First-principles data

Crystal	Space group	System	Theory	Remark	V/N [A^3/atom]	lab value
WMoSe4	P-6m2	-	PBE+D3(BJ)	-	20	-
GaBP2	P-4m2	-	PET-OMAD-S (machine-learned potential)	-	15	-
BaCaNI	Pmm2	-	PET-OMAD-S (machine-learned potential)	-	33	-
epsilon-Cu3Sn	Pmmn	+1.5% (001) biaxial strain	DFT (LDA)	-	14	unstrained Cu3Sn (Pmmn): volume = 14.05 Å³/atom (diffraction)
Sn2ZnSe3	I4/mmm	-	optB88-vdW	-	26	-
CaLi2	I4/mmm	-	LAK	-	29	CaLi2 (Fd-3m): volume = 28.94 Å³/atom (diffraction)
Sn2SSe	R-3m	-	revPBE	-	27	-
TiAl3	C2/m	-	DFT (r2SCAN)	-	16	-
Mn2Fe2Co	Cm	+2.4% biaxial strain in the (001) plane	DFT-PBEsol	doubtful	10	-
CdZnTe2	P-4m2	-2% biaxial strain in the (001) plane	bond-order (force field)	-	30	-
alpha-Hf	-	-	DFT-PBE	-	22	volume = 22.38 Å³/atom (diffraction)
ScZnGe	P-62m	-	DFT-PBEsol	-	17	-
Sc3W3Bi2	Amm2	at 2 GPa	PET-OMAD-S (machine-learned potential)	-	20	-
LaSi2NbO8	I-4m2	-	PET-OMat-S (machine-learned potential)	-	12	-
Ga3AlO6	Cm	+3% (001) biaxial strain	GFN1-xTB (tight binding)	-	12	-
Ga3As2Sb	P3m1	-	SevenNet-0 (machine-learned potential)	-	26	-